Simulation summary

Within PBE+D3(BJ), PS4Sb in P3m1, No. 156 is found to have a formation energy of -0.11 eV per atom.
Within DFT-PBE, NaMgBO3 in C2/c (+1% uniaxial strain along [100]) (remark: without LO-TO splitting) is found to have a highest zone-center phonon of 1214 cm⁻¹.
MgS3TeZn3 in P3m1, No. 156 (under uniaxial strain of +1.5% in the [11-20] direction) was studied in DFT-PBEsol (remark: without LO-TO splitting), where its highest zone-center phonon equals 360 cm⁻¹.
A 2D sheet of Se2Ta was studied in DFT-PBEsol, where its work function equals 4.73 eV.
B2Ta in P6_3/mmc, No. 194 was studied in r2SCAN+rVV10, where its bulk modulus equals 298 GPa. As measured, B2Ta (AlB2-type hexagonal, P6/mmm) has a bulk modulus of 336.3 GPa (powder, equation of state from high-pressure X-ray diffraction).
CrNbO6PbSr in F-43m, No. 216 was studied in MACE-MPA-0 (machine-learned potential), where its bulk modulus equals 162 GPa.
Within r2SCAN+rVV10, Hf2S3Te in P3m1 is found to have a density of states within about 0.2 eV of the Fermi level of 0.334 states/eV per atom.
Within SevenNet-l3i5 (machine-learned potential), LaPd2Si2 in I4/mmm, No. 139 is found to have a volume of 18.5 Å³ per atom.
Cl2CoN2Ni in Amm2, No. 38 was studied in rev-vdW-DF2 (remark: not the ground state), where its density of states within about 0.2 eV of the Fermi level equals 0.528 states/eV per atom, its spin polarisation near the Fermi level equals 3.51 % and its largest spin moment on one atom equals 0.609 μB.
Within DFT-r2SCAN, FePt in R-3m (remark: doubtful: it includes the strain energy of another functional's geometry) is found to have a formation energy of -0.19 eV per atom. When FePt (P4/mmm) is measured, the formation enthalpy is -46 kJ/mol (high-temperature direct synthesis calorimetry).
Cu2Ge2HfTi in I4mm, No. 107 (biaxial ε_∥ = +2.4%, (110) plane) was studied in SevenNet-0 (machine-learned potential), where its volume equals 16.2 Å³ per atom.
Within DFT-PBEsol, NSc in P6_3mc, No. 186 (lattice fixed to that of InN) is found to have a theoretical band gap of 2.75 eV. As measured, unstrained NSc (Fm-3m) has a band gap of 0.9 eV.
AlBiS3 in P2_1/m, No. 11 was studied in PET-OMat-S (machine-learned potential), where its volume equals 24.0 Å³ per atom.
Within PBE+U, F12SbV3 in Im-3m, No. 229 is found to have a largest spin moment on one atom of 1.900 μB.
Within DFT-PBE, CoPd3GeSi3 in Pm (at 8 GPa) is found to have a longest distance from Co to its first shell of neighbours of 2.436 Å and a change in volume of -4.565 %.
Within PET-OMat-S (machine-learned potential), GdCuAl in P63/mmc (remark: without LO-TO splitting) is found to have a highest zone-center phonon of 275 cm⁻¹.